First-principles data

[PBEsol] Cu2ZnSiSe4 [Pmn21, no. 31], P = 0.5 GPa: volume = 20.7 Å³ per atom
[PBEsol] Lu4PdPtN4 [Cmmm]: volume = 13.7 Å³ per atom
[PBEsol] La2ZrO2 [I4/mmm, no. 139]: volume = 24.1 Å³ per atom
[rev-vdW-DF2] NbI5 [P-1], at 4 GPa: volume = 32.2 Å³ per atom [experiment: NbI5 (P-1) at ambient pressure: volume = 37.95 Å³/atom (diffraction)]
[r2SCAN+D4] K3Na2AuO2Te [P-4m2, no. 115], -1% (001) biaxial strain: volume = 26.1 Å³ per atom
[MACE-MPA-0 (machine-learned potential)] WAgCoCu [F-43m, no. 216]: volume = 14.0 Å³ per atom
[mBEEF] MgCdZn5O7 [R3m, no. 160], P = 10 GPa (remark: doubtful: the differences between the cells may be largely numerical noise or rounding): volume = 11.8 Å³ per atom
[SOGGA11-X] antiperovskite Sr3SnO [Pm-3m, no. 221]: volume = 27.4 Å³ per atom
[PBEsol] Fe2CoPd3Ni2 [R3m, no. 160], P = 6 GPa: volume = 12.1 Å³ per atom
[MACE-MPA-0 (machine-learned potential)] Co4PtNi [P-6m2, no. 187]: volume = 12.0 Å³ per atom
[PBEsol] Na2AgTlF6 [R3, no. 146], -1% (11-20) biaxial strain: volume = 15.0 Å³ per atom
[PBEsol] Zn2Hf7O16 [R-3, no. 148]: volume = 11.6 Å³ per atom
[r2SCAN+D3(BJ)] NbS3 [Cmcm, no. 63]: volume = 18.2 Å³ per atom
[MACE-MPA-0 (machine-learned potential)] Lu3ScGe4 [Cm, no. 8]: volume = 21.1 Å³ per atom
[PBEsol] MnNi5 [Cmmm, no. 65]: volume = 10.7 Å³ per atom
[SCAN+rVV10] Au5GaP [P4/mmm]: volume = 17.2 Å³ per atom
[r²SCAN] CaTa2O6 [P4/mmm, no. 123]: volume = 13.5 Å³ per atom [experiment: CaTa2O6 (Pnma): volume = 12.41 Å³/atom (diffraction)]
[PET-OMat-S (machine-learned potential)] Cu4Al [P213, no. 198], +1% (001) biaxial strain: volume = 12.6 Å³ per atom
[vdW-DF-C09] BaP3 [P21/c, no. 14]: volume = 24.4 Å³ per atom
[PET-OMat-S (machine-learned potential)] Cd6S2SeTe3 [C2/m, no. 12]: volume = 25.3 Å³ per atom
[r²SCAN] CoIrAgCu [Pmm2]: volume = 13.8 Å³ per atom
[PET-MAD-S 1.6+D3(BJ) (machine-learned potential)] C6H11Cl3O2 [P21/c, no. 14]: volume = 10.0 Å³ per atom [experiment: volume = 11.18 Å³/atom (203 K, diffraction)]
[MACE-MPA-0 (machine-learned potential)] LaAl4ScO9 [Cm, no. 8]: volume = 11.1 Å³ per atom
[rev-vdW-DF2] AgSbS2 [Pnma]: volume = 23.4 Å³ per atom [experiment: AgSbS2 (C2/c): volume = 23.17 Å³/atom (diffraction)]
[SG4] BaSrAl4S8 [C222, no. 21], +1% (100) biaxial strain: volume = 24.1 Å³ per atom
[PET-MAD-S 1.6 (machine-learned potential)] CdIr2Ga2 [P4/mbm, no. 127]: volume = 15.4 Å³ per atom
[HSE06] PbZn2O3 [Immm, no. 71]: volume = 12.6 Å³ per atom
[PET-OMat-S (machine-learned potential)] TaMoRh8 [Cmmm, no. 65], +1% (001) biaxial strain: volume = 14.7 Å³ per atom
[PBEsol] Sn3Si [Pmma, no. 51]: volume = 30.7 Å³ per atom
[r2SCAN-L] Hf3Pd2Al3 [P-62m, no. 189]: volume = 18.2 Å³ per atom
[r2SCAN+SOC] D022 TaPd3 [I4/mmm, no. 139]: volume = 15.2 Å³ per atom [experiment: volume = 15.01 Å³/atom (diffraction)]
[MACE-MPA-0 (machine-learned potential)] SrHg2Ga2 [P4/nmm]: volume = 24.8 Å³ per atom